| crystal | symmetry | system | theory | V/N [Å³/atom] | measured |
|---|---|---|---|---|---|
| TiHf2Pb3O9 | #6 | - | LDA+U | 13.2 | - |
| GaAlN2 | P3m1 | - | MACE-MPA-0 (machine-learned potential) | 11.2 | - |
| cubic potassium hexabromoplatinate | - | - | GGA-PBEsol | 29.9 | volume = 30.80 Å³/atom (diffraction) |
| AuGaO2 | P3m1 | - | GGA-PBE | 13.9 | - |
| ordered MgS0.5Se0.5 | #156 | - | GGA-PBE | 24.9 | - |
| SnSi2 | #156 | - | GFN1-xTB (tight binding) | 25.1 | - |
| CoCuTe4 | P21/c | +3% biaxial strain in the (001) plane | DFT-LDA | 22.0 | - |
| SnHf2O6 | #71 | - | SevenNet-0 (machine-learned potential) | 11.1 | - |
| CaMgRb2F6 | Fm-3m | -0.5% uniaxial strain along [001] | PET-OMat-S (machine-learned potential) | 16.0 | - |
| MgBi2 | P6/mmm | - | SevenNet-l3i5 (machine-learned potential) | 30.6 | - |
| W2Hf3N5 | #166 | - | MACE-MPA-0 (machine-learned potential) | 11.2 | - |
| zinc aluminate spinel | #227 | - | rigid-ion Morse (force field) | 9.3 | volume = 9.46 Å³/atom (diffraction) |
| Sc3AlO6 | #146 | -1.5% [0001] uniaxial strain | rigid-ion Morse (force field) | 10.8 | - |
| Mo2Ru2CN3 | P3m1 | at 8 GPa | r²SCAN | 10.1 | - |
| CsCl-type PdMg | #221 | - | AM05 | 15.7 | volume = 15.19 Å³/atom (diffraction) |
| γ-tungsten(VI) oxide | - | -2% [010] uniaxial strain | PET-MAD-S 1.6 (machine-learned potential) | 13.2 | unstrained WO3 (P21/c): volume = 13.22 Å³/atom (diffraction) |